Calculated properties

Task: estimate the r2SCAN result for a free-standing 2D crystal of As₅P (+3% in-plane biaxial strain) (remark: doubtful: it relaxed to a cell whose proportions differ from the given one's by over 8%).
Answer: E_strain 15.18 meV atom⁻¹ and mean normal membrane stress (tension positive) 1.778 N/m

Q: What does HSE06+D3(BJ) give for triclinic C₂₀H₁₆Cl₄Cu₄As₄ [P1̄, No. 2] (remark: without LO-TO splitting)?
A: The top zone-centre optical mode is 3228 cm⁻¹.

Task: estimate the HSE06@PBE result for orthorhombic LiNaTa₂O₆ [Amm2, No. 38].
Answer: theoretical smallest valence-to-conduction band gap at the same k-point 4.756 eV

In experiments on unstrained AlAs (F-43m), the volume is 22.67 Å³/atom (diffraction).
Q: What does PET-MAD-S 1.6 (machine-learned potential) give for wurtzite AlAs [P63mc] (-1% uniaxial strain along [0001])?
A: The atomic volume is 22.8 Å^3/atom.

Task: estimate the rev-vdW-DF2+SOC result for full-Heusler ZrCo2Ga [Fm-3m].
Answer: theoretical energy gap 0.00 eV

Task: estimate the r2SCAN result for hexagonal BaHSeBr [P6₃mc, No. 186].
Answer: ΔHf -1.56 eV atom⁻¹

Q: What does PET-MAD-S 1.6 (machine-learned potential) give for hexagonal SrCaPt₆In₄ [P6/mmm, No. 191]?
A: The shear modulus (VRH average) is 51.69 GPa, the VRH-averaged elastic modulus E is 134.8 GPa, the single-crystal elastic constant C11 is 165.6 GPa, the single-crystal elastic constant C12 is 65.57 GPa, the single-crystal elastic constant C13 is 87.60 GPa and the single-crystal elastic constant C33 is 243.0 GPa.

Q: What does HSE06 give for tetragonal MgGa₂Te₄ [I422, No. 97] (remark: doubtful: it includes the strain energy of another functional's geometry)?
A: The ΔHf is -0.42 eV atom⁻¹.

Task: estimate the SCAN result for rhombohedral Zr₂Se₃ [R3̄, No. 148].
Answer: electronic DOS in a window of about ±0.2 eV centered on the Fermi energy 0.413 states/eV per atom

Task: estimate the BEEF-vdW result for CoCuAl2 [P4/mmm] (on the lattice of RuCuAl2).
Answer: net magnetization 0.17 μB per atom

Task: estimate the HSE06 result for cubic BaCaSnBiO₆ [F4̄3m, No. 216] (under 3 GPa pressure).
Answer: theoretical energy gap 0.00 eV

Q: What does optPBE-vdW give for In2Al4As3P3 [P3m1]?
A: The electron band mass is 0.35 m0.

Q: What does LDA give for LiTaRuSi [F-43m]?
A: The orientationally averaged effective hole mass (harmonic average) is 0.606 m0, the shear modulus (VRH average) is 100.7 GPa, the VRH-averaged elastic modulus E is 260.5 GPa, the single-crystal elastic constant C11 is 290.4 GPa and the single-crystal elastic constant C12 is 169.3 GPa.

Q: What does SCAN give for tetragonal MgLa₂CoCd [P4/mmm, No. 123] (remark: doubtful: it includes the strain energy of another functional's geometry)?
A: The ΔHf is -0.18 eV atom⁻¹.

Q: What does HSE06 give for 3R-CuAlO₂ (ε = +3% along [11̄00], all other strain components zero)?
A: The theoretical energy gap is 3.39 eV.

In the lab, Bi2O3 (alpha, monoclinic, P21/c) shows a = 5.849, b = 8.164, c = 7.504 Å (300 K, synchrotron powder XRD, on the paper's own axes). In the lab, unstrained Bi2O3 (bismite, P21/c) shows a density of 9 g/cm³.
Task: estimate the r2SCAN result for α-Bi₂O₃ [P2₁/c, No. 14] ((001)-plane biaxial strain: +3%).
Answer: lattice parameter a 6.057 Å, b-axis lattice constant 8.426 Å, c-axis lattice parameter 7.459 Å, density 8.894 g/cm^3, average distance from each atom to its closest neighbor 2.154 Å and d_min(Bi–first shell) 2.124 Å